According to GGA-PBEsol, LiYS2 (R-3m) has an isotropic shear modulus μ (Hill approximation) of 32.71 GPa, a Hill-averaged Young's modulus of 81.27 GPa, a second-order elastic constant C11 of 120.1 GPa, a second-order elastic constant C12 of 33.03 GPa, a second-order elastic constant C13 of 25.34 GPa and a second-order elastic constant C33 of 77.50 GPa.
At the r2SCAN meta-GGA level, rhombohedral BaHgO2 (No. 166) ((0001) in-plane biaxial strain of -1%) shows a lattice parameter along the a axis of 4.081 angstrom, a cell length c of 19.63 angstrom, a density of 6.508 g/cm^3, a ⟨dNN⟩ of 2.158 angstrom, a shortest center-to-vertex distance in the O coordination polyhedron of 1.982 angstrom and a longest center-to-vertex distance in the O coordination polyhedron of 1.982 angstrom. In experiments on unstrained BaHgO2 (R-3m), a = 4.099, c = 19.355 Å (powder, diffraction).
At the r2SCAN meta-GGA level, tetragonal CaNi2P2 (No. 139) shows a ρλ along the c-axis of 10.13 10⁻¹⁶ Ω m².
At the PBEsol+SOC level, face-centered tetragonal indium ((001) in-plane biaxial strain of +0.5%) shows a calculated energy band gap of 0.00 eV. In experiments on unstrained In (I4/mmm), the band gap is 0 eV (a metal, no gap).
At the DFT-LDA level, B2 CoAl (Pm-3m) (at 6 GPa) (remark: without LO-TO splitting) shows a highest-frequency Γ mode without LO–TO splitting of 364 cm-1.
According to PBEsol+D3(BJ), K8TeSe3 (Pm-3m) has a cell volume per atom of 36.0 Å^3/atom.
According to GGA-PBE, monoclinic Na2LiCo3O6 (No. 12) (remark: doubtful) has a direction-averaged hole mass mh (harmonic mean) of 4.567 m_e.
At the GGA-PBEsol level, zinc-blende AlP (F-43m) (at 8 GPa) shows a lattice parameter along the a axis of 5.326 angstrom, a density of 2.547 g/cm^3, a ⟨dNN⟩ of 2.306 angstrom, a shortest center-to-vertex distance in the Al coordination polyhedron of 2.306 angstrom, a longest center-to-vertex distance in the Al coordination polyhedron of 2.306 angstrom and a volume strain εV of -7.543 %. In experiments on AlP (cubic, F-43m) at ambient pressure, the density is 2.4 g/cm³ (300 K). In experiments on AlP (sphalerite, F-43m) at ambient pressure, a = 5.451 Å (298 K).